{"compound": "AlTi3N", "space_group": "Pm-3m, No. 221", "system": "under uniaxial strain of +3% in the [110] direction", "method": "r2SCAN meta-GGA", "remark": "without LO-TO splitting", "highest optical phonon frequency at Γ [cm⁻¹]": 668}
{"compound": "ordered CuGa0.5Al0.5O2", "space_group": "C2/m, No. 12", "method": "SevenNet-0+D3(BJ) (machine-learned potential)", "remark": "without LO-TO splitting", "highest optical phonon frequency at Γ [cm⁻¹]": 700}
{"compound": "In2SeS", "space_group": "P63mc", "method": "PBE+D3(BJ)", "remark": "without LO-TO splitting", "highest optical phonon frequency at Γ [cm⁻¹]": 270}
{"compound": "NaCsHI", "space_group": "P4mm, No. 99", "method": "SevenNet-l3i5+D3(BJ) (machine-learned potential)", "remark": "without LO-TO splitting", "highest optical phonon frequency at Γ [cm⁻¹]": 703}
{"compound": "β-MnNi", "system": "at the lattice parameters of NiZn", "method": "MACE-MPA-0 (machine-learned potential)", "remark": "without LO-TO splitting", "highest optical phonon frequency at Γ [cm⁻¹]": 237}
{"compound": "SnCoAg2", "space_group": "Fm-3m, No. 225", "method": "SevenNet-0 (machine-learned potential)", "remark": "without LO-TO splitting", "highest optical phonon frequency at Γ [cm⁻¹]": 152}
{"compound": "Al2CaSi2", "space_group": "P-3m1, No. 164", "system": "biaxial ε∥ = +1%, (0001) plane", "method": "SevenNet-0 (machine-learned potential)", "remark": "without LO-TO splitting", "highest optical phonon frequency at Γ [cm⁻¹]": 338}
{"compound": "cubic perovskite WSrO3", "method": "r2SCAN meta-GGA", "remark": "without LO-TO splitting", "highest optical phonon frequency at Γ [cm⁻¹]": 663}
{"compound": "1T-SnSe2", "space_group": "P-3m1, No. 164", "system": "at 4 GPa", "method": "PET-OMat-S+D3(BJ) (machine-learned potential)", "remark": "without LO-TO splitting", "highest optical phonon frequency at Γ [cm⁻¹]": 240}
{"compound": "ZrHf2S6", "space_group": "R-3, No. 148", "system": "biaxial ε∥ = +1%, (0001) plane", "method": "SevenNet-0+D3(BJ) (machine-learned potential)", "remark": "without LO-TO splitting", "highest optical phonon frequency at Γ [cm⁻¹]": 335}
{"compound": "Pb2HgSe3", "space_group": "P-3m1", "method": "PET-MAD-S 1.6 (machine-learned potential)", "remark": "without LO-TO splitting", "highest optical phonon frequency at Γ [cm⁻¹]": 144}
{"compound": "GaTe", "system": "sheet, +2% uniaxial strain in its plane, at right angles to a shortest lattice vector", "method": "GGA-PBEsol", "remark": "without LO-TO splitting", "highest optical phonon frequency at Γ [cm⁻¹]": 286}
{"compound": "K3ClI2", "space_group": "P-3m1, No. 164", "system": "biaxial ε∥ = -1.2%, (11-20) plane", "method": "GGA-PBEsol", "remark": "without LO-TO splitting", "highest optical phonon frequency at Γ [cm⁻¹]": 153}
{"compound": "BaAlGe", "space_group": "P-6m2", "system": "+2.25% biaxial strain in the (0001) plane, other dimensions held", "method": "GGA-PBEsol", "remark": "without LO-TO splitting", "highest optical phonon frequency at Γ [cm⁻¹]": 309}
{"compound": "SnZrS4", "space_group": "P2/m, No. 10", "system": "at 1.5 GPa", "method": "PET-MAD-S 1.6+D3(BJ) (machine-learned potential)", "remark": "without LO-TO splitting", "highest optical phonon frequency at Γ [cm⁻¹]": 348}
{"compound": "cubic perovskite NbKO3", "system": "biaxial ε∥ = +3%, (001) plane", "method": "PET-MAD-S 1.6+D3(BJ) (machine-learned potential)", "remark": "without LO-TO splitting", "highest optical phonon frequency at Γ [cm⁻¹]": 460, "experiment": "unstrained NbKO3 (cubic, Pm-3m): highest zone-centre phonon = 826 cm⁻¹ (710 K, LO3 mode, IR reflectance)"}
{"compound": "HfO2", "space_group": "Pbcn, No. 60", "method": "GGA-PBEsol", "remark": "without LO-TO splitting", "highest optical phonon frequency at Γ [cm⁻¹]": 785, "experiment": "HfO2 (P21/c): highest zone-centre phonon = 773 cm⁻¹ (Raman scattering)"}
{"compound": "AuIrMn3Mo3", "space_group": "Pm, No. 6", "method": "PET-OMat-S (machine-learned potential)", "remark": "without LO-TO splitting", "highest optical phonon frequency at Γ [cm⁻¹]": 257}
{"compound": "SiC", "space_group": "Imm2, No. 44", "method": "GFN1-xTB (tight binding)", "remark": "without LO-TO splitting", "highest optical phonon frequency at Γ [cm⁻¹]": 861, "experiment": "SiC (3C (zinc blende), F-43m): highest zone-centre phonon = 797.5 cm⁻¹ (292 K, FTIR reflectance)"}
{"compound": "NbAlO4", "space_group": "P-4m2, No. 115", "method": "MACE-MPA-0+D3(BJ) (machine-learned potential)", "remark": "without LO-TO splitting", "highest optical phonon frequency at Γ [cm⁻¹]": 707}
{"compound": "ordered Cd0.25Zn0.75Se0.75Te0.25", "space_group": "Pmm2, No. 25", "method": "PET-OMAD-S+D3(BJ) (machine-learned potential)", "remark": "without LO-TO splitting", "highest optical phonon frequency at Γ [cm⁻¹]": 227}
{"compound": "SnGe3Se2Te2", "space_group": "C2/m", "method": "MACE-MPA-0 (machine-learned potential)", "remark": "without LO-TO splitting", "highest optical phonon frequency at Γ [cm⁻¹]": 155}
{"compound": "Sb2WO6", "space_group": "Aea2, No. 41", "method": "DFT-LDA", "remark": "without LO-TO splitting", "highest optical phonon frequency at Γ [cm⁻¹]": 1010, "experiment": "Sb2WO6 (P-1): highest zone-centre phonon = 884 cm⁻¹ (nanostructure, 295 K, Raman)"}
{"compound": "wurtzite AlP", "method": "GFN1-xTB (tight binding)", "remark": "without LO-TO splitting", "highest optical phonon frequency at Γ [cm⁻¹]": 372}
{"compound": "GaCd3N", "space_group": "Pm-3m, No. 221", "method": "r2SCAN meta-GGA", "remark": "without LO-TO splitting", "highest optical phonon frequency at Γ [cm⁻¹]": 375}
{"compound": "HfSi4C5", "space_group": "I-4m2, No. 119", "method": "PET-MAD-S 1.6+D3(BJ) (machine-learned potential)", "remark": "without LO-TO splitting", "highest optical phonon frequency at Γ [cm⁻¹]": 892}
{"compound": "ReMoS4", "system": "atomically thin sheet", "method": "CHGNet 0.3.0 (machine-learned potential)", "remark": "without LO-TO splitting", "highest optical phonon frequency at Γ [cm⁻¹]": 418}
{"compound": "TiSr2GeO6", "space_group": "Fm-3m, No. 225", "system": "at the lattice parameters of Sr2ZrGeO6", "method": "GGA-PBEsol", "remark": "without LO-TO splitting", "highest optical phonon frequency at Γ [cm⁻¹]": 705}
{"compound": "pyrochlore La2Ti2O7", "space_group": "Fd-3m", "method": "GGA-PBEsol", "remark": "without LO-TO splitting", "highest optical phonon frequency at Γ [cm⁻¹]": 709}
{"compound": "ordered Sn0.25Ge0.25Si0.5O2", "space_group": "Pmmm, No. 47", "method": "GGA-PBEsol", "remark": "without LO-TO splitting", "highest optical phonon frequency at Γ [cm⁻¹]": 913}
{"compound": "MnK6O4", "space_group": "P6_3mc, No. 186", "method": "PET-OMat-S (machine-learned potential)", "remark": "without LO-TO splitting", "highest optical phonon frequency at Γ [cm⁻¹]": 427}
{"compound": "CaHBr", "space_group": "P4/nmm, No. 129", "system": "biaxial ε∥ = +2%, (001) plane", "method": "SevenNet-l3i5+D3(BJ) (machine-learned potential)", "remark": "without LO-TO splitting", "highest optical phonon frequency at Γ [cm⁻¹]": 1151}